Simulation summary

Crystal  Symmetry  Case  Theory  Remark  Calculated VBM–CBM gap [eV]  measured
LaHfNbO6 (lanthanum hafnium niobium oxide)  P-31c, no. 163  -  HSE06  -  5.41  -
wurtz-stannite CdAg2SiS4  -  +2.4% shear strain between [010] and [100]  TASK  -  2.46  unstrained CdAg2SiS4 (Pmn21): band gap 2.56 eV (powder, diffuse reflectance)
NaYBi2O6 (sodium yttrium bismuth oxide)  R3, no. 146  -  DD-RSH-CAM  -  2.19  -
In2B5P3As4  R3m, no. 160  -  PBEsol  -  0.00  -
AgCuGa2Se4  I-42m  -  evGW0@r2SCAN  -  0.56  -
V3Al  P4/mmm  -  HSE03  -  0.00  V3Al (A15, Pm-3n): band gap 0 eV (a metal, no gap)
Cu2AgZn  P4mm  -  LDA  doubtful: it relaxed to a cell whose proportions differ from the given one's by over 8%  0.00  -
TaAgCu2  P4/mmm  -  r2SCAN  -  0.00  -
ordered Sn0.25Ge0.375Si0.375  Cmm2, no. 35  -  r2SCAN  -  0.00  -
Nb-In compound Nb5In3  Cmmm, no. 65  -  optPBE-vdW  -  0.00  -
Mg2Cd2SeTe3  Amm2  -  N12-SX  -  2.12  -
monoclinic HfO2  P21/c  +2% uniaxial strain along [001]  evGW0@PBEsol  -  6.04  unstrained HfO2 (monoclinic, P21/c): band gap 5.7 eV
Y4PAsBi2  P2/m, no. 10  on the lattice of Sc4PAsBi2  HSE06  -  0.00  -
Nb4SiCN2  Pmm2, no. 25  -  HISS  -  0.00  -
Ti-Ir-Pt compound Ti3Ir2Pt  P4/mmm, no. 123  +2.4% biaxial strain in the (001) plane, other dimensions held  HISS+SOC  -  0.00  -
LuGaF6 (lutetium gallium fluoride)  R-3, no. 148  -  WC  -  6.00  -